Task: estimate the LDA result for trigonal GeSc4Te7 (#164).
Answer: theoretical E_gap 0.20 eV

Task: estimate the PBE result for hexagonal HfZrVRe3 (#186) (ε_biax = +3% in the (0001) plane).
Answer: theoretical E_gap 0.00 eV

Task: estimate the PBEsol+D3(BJ) result for orthorhombic ordered CsTlBr1.5Cl1.5 (#42) (under uniaxial strain of +1.6% in the [010] direction).
Answer: theoretical E_gap 0.67 eV

Q: What does PBE give for monoclinic NaMgBO3 (#15) (under uniaxial strain of -1% in the [100] direction)?
A: The theoretical E_gap is 3.65 eV.

Q: What does PBEsol give for 2H-Si0.5Ge0.5 (under uniaxial strain of -0.75% in the [1-100] direction)?
A: The theoretical E_gap is 0.23 eV.
Experimentally, Si0.5Ge0.5 (alloy, amorphous) has an optical gap of 1.45 eV (film, hydrogenated a-Si,Ge:H, about 50 at.% Ge, glow discharge, Tauc plot).

Q: What does HSE06 give for cubic Pb2TiSiO6 (#225)?
A: The theoretical E_gap is 3.07 eV.

Q: What does PBEsol give for cubic La3ScC (#221)?
A: The theoretical E_gap is 0.00 eV.

Task: estimate the LDA result for A-type La2O3.
Answer: theoretical E_gap 3.73 eV
When La2O3 (P-3m1) is measured, the band gap is 5.5 eV (optical edge).

Q: What does PBE0 give for hexagonal WSSe (#187)?
A: The theoretical E_gap is 2.04 eV.
In the lab, WSSe (P3m1) shows an optical gap of 1.9 eV (film, 1 layer, 0 K, photoluminescence).

Q: What does PBE0@PBE give for tetragonal SrZrO3 (#140) (-3% strain along the [110] axis, no transverse cell relaxation)?
A: The theoretical E_gap is 6.26 eV.

Q: What does HSE06 give for trigonal GdYbAl2O6 (#164) (remark: 4f levels left out)?
A: The theoretical E_gap is 5.20 eV.

Q: What does PBEsol give for rock salt HfN (#225) (under 1.5 GPa)?
A: The theoretical E_gap is 0.00 eV.
In experiments on HfN (Fm-3m) at ambient pressure, the band gap is 0 eV (a metal, no gap).